Calculated properties

compound & symmetry & functional & volume [Å³/atom] & measured \\
\hline
TiIrSi2 & P21/m & GGA-PBEsol & 14 & - \\
S1 Se1 Sn1 & Imma & PET-MAD-S 1.6 (machine-learned potential) & 25 & - \\
face-centered cubic palladium & - & GGA-PBEsol & 15 & volume = 14.71 Å³/atom (diffraction) \\
In1 N6 Sc5 & C2/m & DFT-LDA & 11 & - \\
Al4 P2 S3 & P$\bar{6}$m2 & PET-MAD-S 1.6 (machine-learned potential) & 19 & - \\
W3GeSi5 & Cm & GGA-PBEsol & 14 & - \\
WMo3Te5Se3 & Pm & rev-vdW-DF2 & 24 & - \\
As1 Nb1 O10 Sb1 Ta1 & Amm2 & GGA-PBE & 16 & - \\
L12 CdPt$_3$ & - & GGA-PBEsol & 16 & - \\
Al1 Ga2 Sb3 & P3m1 & GGA-PBE & 30 & - \\
rock-salt magnesium monosulfide & - & MACE-MPA-0 (machine-learned potential) & 18 & volume = 17.61 Å³/atom (diffraction) \\
Ge3 Si5 & Pm & GGA-PBE & 22 & - \\